DFT (PBEsol) predicts that monoclinic Cd1 Mg1 Te4 Zn2 in Cm, monoclinic (remark: doubtful) has an average high-frequency dielectric constant of 8.024 and an isotropically averaged refractive index n(λ → ∞) of 2.833. DFT (PBEsol) predicts that trigonal As1 B6 N5 in P31m, trigonal has an average high-frequency dielectric constant of 5.875, an isotropically averaged refractive index n(λ → ∞) of 2.424 and a double refraction (n_e − n_o) of 0.056. DFT (PBE) predicts that LaBiAl2O6 in I-42m has an average high-frequency dielectric constant of 5.969. DFT (PBE) predicts that cubic BST50 (BaSrTi2O6) in Fm-3m, cubic has an average high-frequency dielectric constant of 6.557, an isotropically averaged refractive index n(λ → ∞) of 2.561 and a double refraction (n_e − n_o) of 0.000. As measured, Ba0.5Sr0.5TiO3 (alloy, Pm-3m) has an electronic permittivity of 5.43 (298 K, square of refractive index, film deposited at 25% OMR, refractive index squared) and a refractive index of 1.97 (film, at 800 nm). DFT (PBE) predicts that Ba2SnTiO6 in P4mm has an average high-frequency dielectric constant of 5.078, an isotropically averaged refractive index n(λ → ∞) of 2.253 and a double refraction (n_e − n_o) of -0.080. DFT (PBEsol) predicts that monoclinic Ga1 In2 N6 Sc3 in C2/m, monoclinic has an average high-frequency dielectric constant of 9.111 and an isotropically averaged refractive index n(λ → ∞) of 3.018. DFT (PBEsol) predicts that tetragonal gold(I) chloride (AuCl) in I4_1/amd, tetragonal has an average high-frequency dielectric constant of 5.649 and an isotropically averaged refractive index n(λ → ∞) of 2.377. DFT (PBEsol) predicts that hexagonal tin dioxide (SnO2) in P6_3/mmc, hexagonal has an average high-frequency dielectric constant of 2.706. In the lab, SnO2 (P42/mnm) shows an electronic permittivity of 4.05 (average over crystal directions). DFT (PBE) predicts that cubic Ag1 Cl6 Cs1 In1 Rb1 in F-43m, cubic (remark: doubtful) has an average high-frequency dielectric constant of 3.603 and an isotropically averaged refractive index n(λ → ∞) of 1.898. DFT (PBEsol) predicts that orthorhombic H4 Li1 N2 Na1 in Fdd2, orthorhombic has an average high-frequency dielectric constant of 2.803 and an isotropically averaged refractive index n(λ → ∞) of 1.674. DFT (PBEsol) gives monoclinic Al2 In1 N4 Sc1 in Pm, monoclinic an average high-frequency dielectric constant of 5.909. r2SCAN meta-GGA gives In2Ga2P3As in Pmm2 (remark: doubtful) an average high-frequency dielectric constant of 10.25 and an isotropically averaged refractive index n(λ → ∞) of 3.202. DFT (PBEsol) gives cubic Al4 As3 Sb1 in P-43m, cubic (remark: doubtful) an average high-frequency dielectric constant of 10.68. DFT (PBEsol) gives Cs3RbH4 in Pm-3m an average high-frequency dielectric constant of 3.212, an isotropically averaged refractive index n(λ → ∞) of 1.792 and a double refraction (n_e − n_o) of 0.000. DFT (PBEsol) predicts that tetragonal In1 N4 Sc2 Y1 in I4/mmm, tetragonal (remark: doubtful) has an average high-frequency dielectric constant of 10.41 and an isotropically averaged refractive index n(λ → ∞) of 3.227. DFT (PBE) gives monoclinic Ga1 In1 N3 Y1 in Cc, monoclinic an average high-frequency dielectric constant of 6.717. DFT (PBEsol) predicts that monoclinic Ge3 O8 Sn1 in C2/m, monoclinic (remark: doubtful) has an average high-frequency dielectric constant of 4.535 and an isotropically averaged refractive index n(λ → ∞) of 2.130. DFT (PBE) gives monoclinic Al4 As1 P1 Sb2 in Cm, monoclinic (remark: doubtful) an average high-frequency dielectric constant of 10.76 and an isotropically averaged refractive index n(λ → ∞) of 3.280. DFT (PBEsol) gives Ga2AlPAs2 in P3m1 (remark: doubtful) an average high-frequency dielectric constant of 11.49. PBE+D3(BJ) predicts that monoclinic S1 Se3 W2 in Cm, monoclinic has an average high-frequency dielectric constant of 12.86 and an isotropically averaged refractive index n(λ → ∞) of 3.586. DFT (PBEsol) gives tetragonal Na2 Nb1 O6 Ta1 in P4/mmm, tetragonal an average high-frequency dielectric constant of 5.696 and an isotropically averaged refractive index n(λ → ∞) of 2.387. DFT (PBEsol) predicts that tetragonal Mg2 Se1 Te1 in P-4m2, tetragonal has an average high-frequency dielectric constant of 5.287 and an isotropically averaged refractive index n(λ → ∞) of 2.299. DFT (PBEsol) gives HfGeTi2O8 in P3 an average high-frequency dielectric constant of 2.733, an isotropically averaged refractive index n(λ → ∞) of 1.653 and a double refraction (n_e − n_o) of -0.020. DFT (PBEsol) predicts that monoclinic Cd2 Mg2 Se1 Te3 in Cm, monoclinic (remark: doubtful) has an average high-frequency dielectric constant of 6.726 and an isotropically averaged refractive index n(λ → ∞) of 2.594.